DFT results

According to LDA, ST12 Ge has a volume of 20.3 Å³/atom. When it is measured, the volume is 20.45 Å³/atom (diffraction). At the LDA level, BaSrPb2O6 (Fm-3m, No. 225) (remark: doubtful) shows a longitudinal speed of sound in a polycrystal of 5.230 km/s, a transverse speed of sound in a polycrystal of 2.907 km/s and an elastic Debye temperature of 391.2 K. According to PBE+D3, NaBiF2Cl2 (P4mm) has a volume of 18.0 Å³/atom. At the r2SCAN level, TaNb4VN6 (P-6, No. 174) (under uniaxial strain of +1% in the [1-100] direction) shows a mean transverse strain of -0.253 %. At the PET-OMat-S (machine-learned potential) level, ZrWMo2N4 (P-3m1, No. 164) shows a shear modulus (Hill average) of 203.1 GPa, a Young's modulus (Hill average) of 498.6 GPa, an elastic constant C11 of 497.5 GPa, an elastic constant C12 of 174.8 GPa, an elastic constant C13 of 188.5 GPa and an elastic constant C33 of 679.8 GPa. At the SevenNet-l3i5 (machine-learned potential) level, TiSiO4 (I41md, No. 109) (remark: without LO-TO splitting) shows a highest zone-center phonon of 841 cm-1. According to rigid-ion Morse (force field), Al2O3 (R-3) (-4.5% biaxial strain in the (0001) plane) has an energy relative to the unstrained cell of 76.22 meV/atom and a mean in-plane stress, positive in tension of -33.73 GPa. According to r2SCAN, CdCrTe2 (R3m, No. 160) has a magnetic moment of 1.00 μB/atom. According to PBE, SnNiPF (P4/mmm, No. 123) has a longitudinal speed of sound in a polycrystal of 4.282 km/s, a transverse speed of sound in a polycrystal of 2.232 km/s and an elastic Debye temperature of 286.8 K. According to LDA, Zr2Ga6C (Fm-3m, No. 225) (at the lattice parameters of Ti2Ga6C) has a density of states within about 0.2 eV of the Fermi level of 0.560 states/eV per atom. According to r2SCAN, Hf2SiGe (Pmmm, No. 47) (at the lattice parameters of Ti2SiGe) has a density of states within about 0.2 eV of the Fermi level of 0.323 states/eV per atom. According to LAK, PbSrNb2O6 (P4/mmm, No. 123) (at the lattice parameters of BaSrNb2O6) has a density of states within about 0.2 eV of the Fermi level of 0.320 states/eV per atom.